Calculated properties

| crystal | space group | case | method | remark | result | experiment |
|---|---|---|---|---|---|---|
| Ge<sub>2</sub>NiPt<sub>3</sub>Si<sub>2</sub> | Pm, no. 6 | -0.8% equibiaxial strain in (010) | vdW-DF-cx | - | density of states within about 0.2 eV of the Fermi energy 0.277 states/eV per atom; E<sub>strained</sub> − E<sub>unstrained</sub> 1.038 meV per atom; mean in-plane stress σ<sub>∥</sub> (positive = tensile) -1.457 GPa | - |
| Cl<sub>2</sub>CuH<sub>4</sub>O<sub>4</sub>Pb<sub>2</sub> | P4mm, no. 99 | -1% equibiaxial strain in (001) | DFT-PBEsol | doubtful: the gap is so narrow that the bands may be inverted | m<sub>e</sub>* 0.86 m_e | - |
| MoNb | Cmmm, no. 65 | - | DFT-PBE | - | density of states within about 0.2 eV of the Fermi energy 0.627 states/eV per atom; average Fermi velocity 7.723 10⁵ m/s; relative energy vs. the P2/m polymorph -13.44 meV per atom | - |
| zinc-blende Si<sub>0.5</sub>Sn<sub>0.5</sub> | - | - | PET-MAD-S 1.6 (machine-learned potential) | - | relative energy vs. the R3m polymorph -41.32 meV per atom | - |
| Br<sub>6</sub>CsLiPb<sub>2</sub> | P4/mmm, no. 123 | - | DFT-PBEsol | - | m<sub>e</sub>* 0.20 m_e | - |
| NaGe5 | P-421m | +1% uniaxial strain along [110] | DFT (r2SCAN) | doubtful | E<sub>strained</sub> − E<sub>unstrained</sub> 0.805 meV per atom | - |
| MgSn3O4 | Cm | - | rev-vdW-DF2 | doubtful | c lattice constant 11.52 angstrom | - |
| In4AlP5 | Imm2 | - | DFT-PBE | - | cell length a 4.140 angstrom; unit-cell parameter b 20.71 angstrom; c lattice constant 5.851 angstrom; calculated density 4.244 g/cm3; mean distance to the closest neighbouring atom 2.496 angstrom; shortest center-to-vertex distance in the P coordination polyhedron 2.387 angstrom | - |
| PbVCSn | Pmm2 | - | DFT (LDA) | - | E<sub>f</sub> 0.67 eV per atom | - |
| Cd2AsI | R3m | - | PBE+D3(BJ) | - | cell volume per atom 33.0 Å3/atom | - |
| CuInO<sub>8</sub>W<sub>2</sub> | C2/c, no. 15 | +0.5% equibiaxial strain in (001) | DFT-PBEsol | - | cell volume per atom 11.6 Å3/atom | unstrained CuInO8W2 (C2/c): volume 11.68 Å³/atom (diffraction) |
| BiGe<sub>2</sub>S<sub>5</sub>V | P3m1, no. 156 | - | DFT (LDA) | - | largest local spin magnetic moment μ<sub>spin</sub> 1.935 μ_B | - |
| AlGeInLa<sub>2</sub>Si | Imm2, no. 44 | +1.5% [100] uniaxial strain, lateral dimensions fixed | PET-OMat-S (machine-learned potential) | - | E<sub>strained</sub> − E<sub>unstrained</sub> 1.612 meV per atom; uniaxial stress (+ tensile, − compressive) 1.364 GPa | - |
| GeO<sub>8</sub>Si<sub>2</sub>Sn | C2, no. 5 | - | PW91 | - | m<sub>e</sub>* 0.62 m_e | - |
| Ge3Si3N8 | C2 | +1% uniaxial strain along [100] | PBEsol+D3(BJ) | doubtful | orientationally averaged effective hole mass (harmonic average) 1.408 m_e | - |
| ordered W<sub>0.5</sub>Mo<sub>0.5</sub>S<sub>2</sub> | P-6m2, no. 187 | +2% equibiaxial strain in (0001) | GFN1-xTB (tight binding) | doubtful: it relaxed to a cell whose proportions differ from the given one's by over 8% | E<sub>strained</sub> − E<sub>unstrained</sub> 8.914 meV per atom; mean in-plane stress σ<sub>∥</sub> (positive = tensile) 3.988 GPa | - |
| germanium selenide (GeSe) | - | two-dimensional crystal | DFT-PBE | - | computed lowest direct bandgap 0.932 eV | - |
| FePd<sub>2</sub>Pt | Fmmm, no. 69 | spins antiparallel between neighbouring (100) planes | BLYP | - | net magnetic moment μ 0.00 Bohr magnetons per atom | - |
| S<sub>2</sub>SnZn | P-6m2, no. 187 | - | vdW-DF-cx | - | cell volume per atom 26.8 Å3/atom | - |
| ordered GaSe<sub>0.5</sub>S<sub>0.5</sub> | R3m, no. 160 | shear strain of +3.38% between the [1-100] and [0001] directions | PBE0@PBE | - | computed E<sub>gap</sub> 2.50 eV | - |
| PtS<sub>4</sub>Sn | C2/m, no. 12 | +1.5% equibiaxial strain in (001) | HSE06@PBE | - | computed lowest direct bandgap 1.905 eV | - |
| CdMg<sub>2</sub>Se<sub>6</sub>W | Imm2, no. 44 | - | DFT (LDA) | - | E<sub>f</sub> -0.37 eV per atom | - |
| AlInO<sub>3</sub> | R3m, no. 160 | - | DFT-PBEsol | doubtful | density of states within about 0.2 eV of the Fermi energy 0.148 states/eV per atom | - |
| Ba<sub>2</sub>HfO<sub>6</sub>Pb | I4/m, no. 87 | - | optB88-vdW | doubtful | orientationally averaged effective hole mass (harmonic average) 2.147 m_e | - |